- monoclinic AlGaBN₃ (Cm, No. 8), at 8 GPa: LDA electron effective mass 0.60 m_e
- WN (P63mc): revPBE (remark: doubtful: it includes the strain energy of another functional's geometry) formation energy -0.02 eV/atom [lab value: WN (δ, WC-type, P-6m2): formation enthalpy = -24.5 kJ/mol (298 K)]
- monoclinic PdW₂NbSi₅ (Cm, No. 8): PBE (remark: doubtful: it includes the strain energy of another functional's geometry) formation energy -0.25 eV/atom
- hexagonal NiMg₂ (P6₂22, No. 180), -0.75% biaxial strain in the (10-10) plane: EAM (force field) energy relative to the unstrained cell 0.511 meV/atom, mean in-plane stress, positive in tension -0.579 GPa
- hexagonal InSc₂ (P6₃/mmc, No. 194), -2.4% biaxial strain in the (10-10) plane: WC density of states within about 0.2 eV of the Fermi level 1.336 states/eV per atom, energy relative to the unstrained cell 11.07 meV/atom, mean in-plane stress, positive in tension -3.488 GPa
- YTeI, sheet: PW91 hole mass (harmonic mean over directions) 0.572 m_e, mean in-plane Young's modulus of the sheet 27.65 N/m
- InAl2GaPAs3 (Pm), +0.5% biaxial strain in the (001) plane: HSE06@PBE calculated band gap 1.80 eV
- orthorhombic GeSiCSn (Pmm2, No. 25): TPSS (remark: doubtful: it includes the strain energy of another functional's geometry) formation energy 0.36 eV/atom
- rhombohedral RuBi₂LaO₆ (R3, No. 146): LDA (remark: doubtful: it includes the strain energy of another functional's geometry) formation energy -1.76 eV/atom
- monoclinic GeSi₂N₄ (Cc, No. 9), +2% biaxial strain in the (001) plane, other dimensions held: PET-OMAD-S (machine-learned potential) energy relative to the unstrained cell 13.75 meV/atom, mean in-plane stress, positive in tension 10.41 GPa
- trigonal VHfSe₄ (P-3m1, No. 164), +2% biaxial strain in the (0001) plane: r2SCAN density of states within about 0.4 eV of the Fermi level 0.414 states/eV per atom, spin polarisation near the Fermi level 73.64 %, largest spin moment on one atom 1.492 μB
- cubic Si₇C (P-43m, No. 215), -4.5% biaxial strain in the (001) plane: GFN1-xTB (tight binding) density of states within about 0.2 eV of the Fermi level 0.265 states/eV per atom, energy relative to the unstrained cell 38.90 meV/atom, mean in-plane stress, positive in tension -7.098 GPa
- tetragonal TaBe₁₂ (I4/mmm, No. 139): PBEsol volume 8.5 Å³/atom
- orthorhombic ordered Sn₀.₅Ge₀.₅ (Pmma, No. 51), +1.6% uniaxial strain along [100], other dimensions held: PET-OMAD-S (machine-learned potential) energy relative to the unstrained cell 1.841 meV/atom, uniaxial stress, positive in tension 1.267 GPa
- monoclinic GaZnHgP₂ (P2/m, No. 10): PBE density of states within about 0.2 eV of the Fermi level 0.338 states/eV per atom
- wurtzite BAs (P63mc): LDA electron effective mass 0.32 m_e
- orthorhombic Zn₄Ca₃As₄ (Immm, No. 71), at 2.5 GPa: MACE-MPA-0 (machine-learned potential) volume 20.4 Å³/atom
- hexagonal WZrHfC (P-6m2, No. 187), on the lattice of HfTiWC: PBEsol density of states within about 0.2 eV of the Fermi level 0.819 states/eV per atom
- ZrWMo (Imma), +1% biaxial strain in the (001) plane, other dimensions held: PBEsol density of states within about 0.2 eV of the Fermi level 0.508 states/eV per atom, energy relative to the unstrained cell 4.854 meV/atom, mean in-plane stress, positive in tension 4.540 GPa
- hexagonal RuNbB (P-62m, No. 189), on the lattice of NbFeB: PBE (remark: doubtful) density of states within about 0.2 eV of the Fermi level 0.586 states/eV per atom
- orthorhombic ordered Sr₀.₅Ca₀.₅ZrO₃ (Imm2, No. 44): SevenNet-l3i5 (machine-learned potential) shear modulus (Hill average) 71.93 GPa, Young's modulus (Hill average) 186.1 GPa, Poisson's ratio (Hill average) 0.294, longitudinal speed of sound in a polycrystal 7.139 km/s, transverse speed of sound in a polycrystal 3.859 km/s, elastic Debye temperature 532.5 K
- hexagonal ordered W₀.₅Mo₀.₅SSe (P-6m2, No. 187): GFN1-xTB (tight binding) (remark: doubtful: it relaxed to a cell whose proportions differ from the given one's by over 8%) hole mass (harmonic mean over directions) 1.050 m_e, shear modulus (Hill average) 29.83 GPa, Young's modulus (Hill average) 75.52 GPa, elastic constant C11 166.6 GPa, elastic constant C12 31.82 GPa
- cubic ordered Cs₀.₅Li₀.₅TaO₃ (Fm-3m, No. 225): PBE shear modulus (Hill average) 115.5 GPa, Young's modulus (Hill average) 287.0 GPa
- Li3Ag (Fm-3m): PBEsol bulk modulus 28 GPa
- orthorhombic Nb₃ZrO₈ (Pmmm, No. 47): r2SCAN density of states within about 0.4 eV of the Fermi level 0.462 states/eV per atom
- rhombohedral SnSb₇ (R3m, No. 160): PBE lowest optical phonon at the zone centre (negative if imaginary) 39.29 cm⁻¹
- AlSb (Pa-3): SevenNet-0 (machine-learned potential) volume 27.6 Å³/atom [lab value: AlSb (F-43m): volume = 28.86 Å³/atom (diffraction)]
- hexagonal Ni₆Dy₂Ge₃ (P-62m, No. 189): PBE volume 15.3 Å³/atom
- rhombohedral ordered AlAs₀.₅Sb₀.₅ (R3m, No. 160), +1% uniaxial strain along [11-20]: PBE volume 27.0 Å³/atom
- gamma′-Fe₄C: AM05 density of states within about 0.2 eV of the Fermi level 1.027 states/eV per atom, spin polarisation near the Fermi level -75.21 %, largest spin moment on one atom 3.036 μB
- TiAg (Pm-3m): PBE bulk modulus 110 GPa
- trigonal Pt₃TeSe₅ (P31m, No. 157): rev-vdW-DF2 formation energy -0.37 eV/atom